Within r²SCAN, for the best-conducting or the mean polarisation, LiMg2Ru (space group Fm-3m) (remark: above a zero of ε1 at 2.54 eV that is too damped to count) is found to have a lowest plasmon resonance energy (max-conductivity or avg. polarization) of 5.56 eV. α-RbN3 (space group No. 140) was studied in r²SCAN, of the electrons alone, at long wavelengths, where its birefringence δ equals 0.202 and its refractive index n equals 1.585. Experiment gives TlInS2 (layered, C2/c) a smallest direct gap of 2.58 eV (10 K, absorption and reflection spectroscopy). TlSe-type TlInS2 was studied in HSE06, where its computed direct gap Eg^dir equals 1.40 eV. B4 Nb1 Th1 (space group No. 191) was studied in PBEsol, where its net spin moment equals 0.00 Bohr magnetons per atom. Within r²SCAN+rVV10, Be2 Cl6 Mg1 (space group No. 12) is found to have a ΔEf of -1.84 eV/atom. Within r²SCAN+rVV10, Cd1 Li2 Rb4 Te4 (space group No. 38) is found to have a ΔEf of -1.07 eV/atom. Measurements on C2 Th1 (monoclinic, C2/c) find a density of 8.96 g/cm³ and a cohesive energy of 7.35 eV per atom (atomization energy from thermochemical data at 298 K). C2 Th1 (space group No. 5) was studied in r²SCAN+rVV10, where its theoretical density equals 9.17 g cm⁻³, its E_hull (compound itself excluded from the hull) equals 15 meV/atom, its cohesive energy of the solid equals 7.65 eV/atom and its DOS at the Fermi level equals 0.34 per eV per atom. Within an independent-particle absorption spectrum (r²SCAN+rVV10, shifted to HSE06's gap), H4 K2 Mg1 (space group No. 139) (gap: HSE06, wavelength: 589, thickness: 500) is found to have a computed optical absorption edge minus bandgap of 0.41 eV, a polarization anisotropy of the absorption onset of 0.20 eV, an absorption coefficient at 589 nm of 0.00 per μm, a theoretical maximum solar cell efficiency for a film 500 nm thick of 0.0 %, a real refractive index (589 nm) of 1.74 and a refractive-index anisotropy at 589 nm of 0.000. Be2 Cl6 Zn1 (space group No. 68) was studied in r²SCAN+rVV10 (remark: without LO-TO splitting), where its highest optical phonon frequency at Γ equals 654 cm-1. Within r²SCAN, averaged at 300 K, Fe1 N1 (space group No. 216) is found to have an average effective mass of holes of 0.68 m_e. Be2 Cu1 Li1 (space group No. 225) was studied in isotropic Eliashberg theory in PBEsol, where its superconducting critical temperature Tc from the isotropic Eliashberg equations equals 1.5 K. Within Boltzmann equation in r²SCAN, Mg1 Na1 O4 V1 (space group No. 63) (temperature: 300) is found to have a r²SCAN-calculated mean κph at 300 K of 2.9 W m⁻¹ K⁻¹, a lowest directional κL at 300 K (r2SCAN, phonon BTE) of 2.62 W m⁻¹ K⁻¹, an anisotropy factor κ_lat(max)/κ_lat(min) at T = 300 K from the BTE with the r2SCAN meta-GGA of 1.26, a mean phonon Γ/ω at 300 K (r2SCAN BTE) of 5.0 % and a fractional contribution of intermode tunnelling to κph at T = 300 K from the phonon Boltzmann equation in r2SCAN of 21 %. Within r²SCAN+rVV10, Tl2CaO2 (space group R-3m) is found to have a mean atomic volume of 18.9 Å³ per atom. Within r2SCAN, Nb4 Pd1 Si1 Sn2 (space group No. 140) is found to have a theoretical density of 8.69 g cm⁻³, an E_hull (compound itself excluded from the hull) of 31 meV/atom, a cohesive energy of the solid of 5.57 eV/atom and a DOS at the Fermi level of 0.51 per eV per atom. Cr2 Na2 O7 (space group No. 12) was studied in r²SCAN with spin-orbit coupling, where its r2SCAN spin splitting at the valence band maximum equals 0.000 meV, its Rashba parameter at the VBM (r2SCAN) equals 0.00 eV Å, its CB-edge spin splitting Δc from r2SCAN equals 0.000 meV, its r²SCAN conduction-band-edge Rashba constant equals 0.00 eV Å and its valley splitting Δv of the valence band edge at the r²SCAN level equals 0.000 meV. InAlSe2 (space group I4/mcm) was studied in HSE06, where its mean atomic volume equals 26.2 Å³ per atom. As1 K3 (space group No. 194) was studied in HSE06, where its computed bandgap equals 0.72 eV. CsRbPdC2 (space group Pmn21) was studied in HSE06, where its computed direct gap Eg^dir equals 2.49 eV. Within HSE06, Cu1 Ge1 P3 Si1 (space group No. 9) is found to have a computed direct gap Eg^dir of 1.26 eV. Ge2AsP (space group Pnma) was studied in HSE06, where its computed bandgap equals 0.38 eV. Within PBE, Be4 Ni1 Ru1 Ti2 (space group No. 123) is found to have a theoretical density of 5.50 g cm⁻³, an E_hull (compound itself excluded from the hull) of 94 meV/atom, a cohesive energy of the solid of 4.94 eV/atom and a DOS at the Fermi level of 0.40 per eV per atom. N1 Na3 (space group No. 166) was studied in r²SCAN+rVV10, where its net spin moment equals 0.00 Bohr magnetons per atom. Bi4 Pd1 Pt1 (space group No. 123) was studied in r²SCAN+rVV10, where its ΔEf equals -0.21 eV/atom. Na1 O6 Rb1 Ta2 (space group No. 160) was studied in r2SCAN, where its ε_inf equals 4.75, its min. optical phonon freq. equals 66 cm-1, its ω_max(Γ) with LO–TO splitting equals 929 cm-1 and its Na vibrational wavenumber (in phase with its own images) equals 117 cm-1.